DFT results

When In2Sn3S7 (P21/m) is calculated with r²SCAN, the r2SCAN gap without SOC is 0.69 eV. When silver niobate (R3̄) is calculated with r²SCAN, the r2SCAN gap without SOC is 2.71 eV. Measurements on AgNbO3 (phase not stated) find a band gap of 2.8 eV (approximate). When CaSi(BO₃)₂ (R3̄) is calculated with r²SCAN, the r2SCAN gap without SOC is 6.73 eV. We ran r²SCAN on NaBaBiZrO₆ (F4̄3m) and found that its r2SCAN gap without SOC is 1.98 eV. When K₂CoH₅ (P4/mmm) is calculated with r²SCAN, the r2SCAN gap without SOC is 0.99 eV. We ran r²SCAN on Li₄TaNb₃O₁₂ (R3) and found that its r2SCAN gap without SOC is 4.00 eV. In experiments on LiNb0.75Ta0.25O3 (alloy, R3c), the band gap is 4.1 eV (diffuse reflectance). When KSbClF₃ (Pbca) is calculated with r²SCAN, the r2SCAN gap without SOC is 5.11 eV. When C₁₆H₁₈N₂O (P1̄) is calculated with r²SCAN, the r2SCAN gap without SOC is 2.97 eV. We ran r²SCAN on La₃Ta₂N₅S₂ (I4/mmm) and found that its r2SCAN gap without SOC is 0.64 eV. We ran r²SCAN on Y₂W₂O₉ (P1̄) and found that its r2SCAN gap without SOC is 3.45 eV. When ordered In₀.₅Al₀.₅F₂ (I4/mcm) is calculated with r²SCAN, the r2SCAN gap without SOC is 3.33 eV. When CsRb₂SrCl₅ (Immm) is calculated with r²SCAN, the r2SCAN gap without SOC is 5.22 eV. When Ac₃AuO₆ (P2/m) is calculated with r²SCAN, the r2SCAN gap without SOC is 2.12 eV. When K₃Cd₂Cl₇ (I4/mmm) is calculated with r²SCAN, the r2SCAN gap without SOC is 3.27 eV. When Cs2HgIBr3 (P21/m) is calculated with r²SCAN, the r2SCAN gap without SOC is 2.68 eV. We ran r²SCAN on C13H12N4O4 (P21) and found that its r2SCAN gap without SOC is 2.17 eV. When C₁₄H₁₄ClN (P1̄) is calculated with r²SCAN, the r2SCAN gap without SOC is 3.13 eV. When BiVO4 (Pnna) is calculated with r²SCAN, the r2SCAN gap without SOC is 2.48 eV. When LaSiF₇ (P2₁/c) is calculated with r²SCAN, the r2SCAN gap without SOC is 7.10 eV. When Rb4HBr2Cl (P2/m) is calculated with r²SCAN, the r2SCAN gap without SOC is 4.12 eV. We ran r²SCAN on AgAuAl₂O₄ (P6̄m2) and found that its r2SCAN gap without SOC is 0.74 eV. When LuCuS₂ (P3m1) is calculated with r²SCAN, the r2SCAN gap without SOC is 1.63 eV. We ran r²SCAN on C₁₀H₁₂N₄O₅ (P1̄) and found that its r2SCAN gap without SOC is 4.63 eV. We ran r²SCAN on C₆H₈AgN₃O₂ (P2₁) and found that its r2SCAN gap without SOC is 4.24 eV. When Tl₃Mg₂F₇ (I4/mmm) is calculated with r²SCAN, the r2SCAN gap without SOC is 4.02 eV. When KSbSe2 (P-1) is calculated with r²SCAN, the r2SCAN gap without SOC is 1.68 eV. We ran r²SCAN on PtAlTaO₆ (P4₂nm) and found that its r2SCAN gap without SOC is 1.48 eV. When C₁₆H₁₂Cu₂HgI₄N₂S (C2/c) is calculated with r²SCAN, the r2SCAN gap without SOC is 1.53 eV. When LiLuSe₂ (R3̄m) is calculated with r²SCAN, the r2SCAN gap without SOC is 2.09 eV. We ran r²SCAN on CaY₂Si₂S₈ (Cc) and found that its r2SCAN gap without SOC is 3.11 eV. We ran r²SCAN on PbSnTe2 (R3m) and found that its r2SCAN gap without SOC is 0.36 eV. We ran r²SCAN on 21H-silicon carbide and found that its r2SCAN gap without SOC is 1.97 eV. When SiC (α, P63mc) is measured, the band gap is 3.03 eV (0 K, indirect).